Computed values

Formula; Symmetry; Case; Theory; Result; experiment
Na2PdC2; P-3m1; -; r²SCAN; "VRH shear modulus G 21.52 GPa; isotropic Young's modulus in the Voigt–Reuss–Hill (VRH) scheme 56.36 GPa; elastic stiffness coefficient c11 50.07 GPa; elastic stiffness coefficient c12 22.14 GPa; elastic stiffness coefficient c13 17.06 GPa"; -
rhombohedral Ga3AlO6; R3, rhombohedral; (0001) in-plane biaxial strain of +1.6%; GGA-PBE; CBM effective mass 0.27 m_e; -
β-K2SO4-type Ba2SiO4; -; -; GLLB-SC; computed Eg 8.7 eV; -
ScAlN2; P4/mmm; -; GGA-PBEsol; computed Eg 0.6 eV; -
tetragonal NaLaTi2O6; P4/mmm, tetragonal; -; GGA-PBE; mean atomic volume 12 Å^3/atom; -
rhombohedral Ti2C; R-3m, rhombohedral; -; GGA-PBEsol; "near-Fermi-level density of states (DOS, window half-width ≈ 0.2 eV) 0.607 states/eV per atom; average band velocity magnitude at EF 2.954 10⁵ m/s"; -
rhombohedral MnCrTi2O6; R3, rhombohedral; -; GGA-PBEsol; magnetization M 0.7 μ_B/atom; -
orthorhombic WMoS4; Pmma, orthorhombic; at p = 3 GPa; HSE06; computed Eg 1.1 eV; WMoS4 (alloy, P63/mmc) at ambient pressure: band gap 1.4 eV (photoluminescence at ambient conditions)